Task: estimate the r2SCAN+rVV10 result for ZnGeN2 (P-6m2, No. 187).
Answer: lattice parameter a 3.225 angstrom, unit-cell edge length c 5.621 angstrom, mass per unit volume 5.444 g/cm3 and average nearest-neighbor distance 1.862 angstrom

Task: estimate the PBEsol result for MnNb2O6 (P42/mnm) (+0.8% uniaxial strain along [110]).
Answer: lattice parameter a 4.757 angstrom, unit-cell edge length c 9.181 angstrom, mass per unit volume 5.383 g/cm3, average nearest-neighbor distance 2.001 angstrom, shortest bond length from O to its first coordination sphere 1.986 angstrom and maximum first-shell bond length around oxygen 2.132 angstrom
As measured, unstrained MnNb2O6 (manganocolumbite, Pbcn) has a density of 5.28 g/cm³.

Q: What does PBEsol give for Te (Pm-3m, No. 221) (under 2 GPa pressure)?
A: The lattice parameter a is 3.112 angstrom, the mass per unit volume is 7.033 g/cm3, the average nearest-neighbor distance is 3.112 angstrom, the shortest bond length from Te to its first coordination sphere is 3.112 angstrom, the maximum first-shell bond length around tellurium is 3.112 angstrom and the volume strain εV is -3.062 %.
As measured, Te (hexagonal-rhombohedral, P3121) at ambient pressure has a density of 6.25 g/cm³.

Q: What does PBE give for the Tm-Fe-Co-Sn compound TmFe2Co4Sn6 (Immm, No. 71)?
A: The lattice parameter a is 5.471 angstrom, the unit cell dimension b is 8.725 angstrom and the unit-cell edge length c is 9.192 angstrom.

Q: What does PBE give for CuO (P42/mmc) (+0.75% biaxial strain in the (001) plane)?
A: The lattice parameter a is 2.975 angstrom, the unit-cell edge length c is 5.133 angstrom, the mass per unit volume is 5.817 g/cm3, the average nearest-neighbor distance is 1.964 angstrom, the shortest bond length from Cu to its first coordination sphere is 1.964 angstrom and the maximum first-shell bond length around copper is 1.964 angstrom.
Experimentally, unstrained CuO (tenorite, C2/c) has a density of 6.4 g/cm³.

Q: What does PBEsol give for Pb3ZrTi2O9 (Cmm2)?
A: The lattice parameter a is 5.583 angstrom, the unit cell dimension b is 16.75 angstrom, the unit-cell edge length c is 4.247 angstrom, the mass per unit volume is 7.967 g/cm3 and the average nearest-neighbor distance is 2.018 angstrom.

Task: estimate the PBEsol result for TiO2(B) (under biaxial strain of -1.5% in the (001) plane).
Answer: lattice parameter a 11.99 angstrom, unit cell dimension b 3.678 angstrom, unit-cell edge length c 6.610 angstrom, mass per unit volume 3.798 g/cm3, average nearest-neighbor distance 1.840 angstrom and shortest bond length from Ti to its first coordination sphere 1.767 angstrom
Measurements on TiO2 (C2/m) find a = 12.179, b = 3.741, c = 6.525 Å (powder, diffraction, on the paper's own axes). Measurements on unstrained TiO2 (TiO2(B), monoclinic, C2/m) find a density of 3.73 g/cm³.

Task: estimate the PBE result for the indium aluminum antimonide In3AlSb4 (Pm, No. 6) (-1% strain applied along the [100] axis).
Answer: lattice parameter a 7.899 angstrom, unit cell dimension b 4.625 angstrom, unit-cell edge length c 15.20 angstrom, mass per unit volume 5.135 g/cm3, average nearest-neighbor distance 2.790 angstrom and shortest bond length from Al to its first coordination sphere 2.705 angstrom